Simulation summary

crystal  space group  case  functional  remark  result  lab value
MgLu2GeO6  R3, #146  fixed MgIn2GeO6 cell  TASK  -  theoretical Eg (direct) 6.268 eV  -
InAl4Sb3As2  R3m, #160  fixed GaAl4Sb3As2 cell  r2SCAN+SOC  -  theoretical Eg (direct) 0.796 eV  -
SnGeSSe  R3m, #160  +1.5% equibiaxial strain in (0001)  HSE06  -  theoretical Eg (direct) 0.585 eV  -
CsYTe2  P63/mmc, #194  fixed CsLaTe2 cell  HSE06  -  theoretical Eg (direct) 2.828 eV  -
BaSiF6  Fm-3m, #225  -  HSE06  -  theoretical Eg (direct) 9.070 eV  -
Na2LiPSe4  I-4  -  r2SCAN  -  theoretical Eg (direct) 1.794 eV  -
K4Na2PBi  P-6m2, #187  -  WC  doubtful: the gap is so narrow that the bands may be crossed or inverted  theoretical Eg (direct) 0.059 eV  -
Cs2CaI4  I4/mmm, #139  -0.8% equibiaxial strain in (001)  DD-r2SCANH  -  theoretical Eg (direct) 6.441 eV  -
1T-PtS2  P-3m1, #164  -  M06-SX  -  theoretical Eg (direct) 1.853 eV  -
Cs2Li2ThO4  C2/m, #12  fixed Rb2Li2ThO4 cell  HSE06  -  theoretical Eg (direct) 4.230 eV  -
ZnSiN2  R3m, #160  -1.5% biaxial strain parallel to (10-10), zero out-of-plane strain  rev-vdW-DF2  -  theoretical Eg (direct) 0.750 eV  -
BaSeBr  Immm  -  PBEsol  -  theoretical Eg (direct) 1.710 eV  -
AgSnGaF6  P3, #143  +3% biaxial strain parallel to (0001), zero out-of-plane strain  PBEsol+D3(BJ)  doubtful: this method may have relaxed the cell to another structure than the given one  theoretical Eg (direct) 3.563 eV  -
SnPb4S2Te3  Cm, #8  -  HSE06  -  theoretical Eg (direct) 0.736 eV  -
InGa3N4  P-4m2, #115  uniaxial strain ε = +0.75% along [100]  SCAN0  -  theoretical Eg (direct) 2.890 eV  In0.25Ga0.75N (alloy, wurtzite, P63mc): band gap 2.71 eV (film, spectroscopic ellipsometry)
Al3B2As5  R3m, #160  -2.4% equibiaxial strain in (10-10)  HSE06  -  theoretical Eg (direct) 1.036 eV; strain energy Es 15.01 meV per atom; ⟨σ∥⟩ (tension positive) -5.388 GPa  -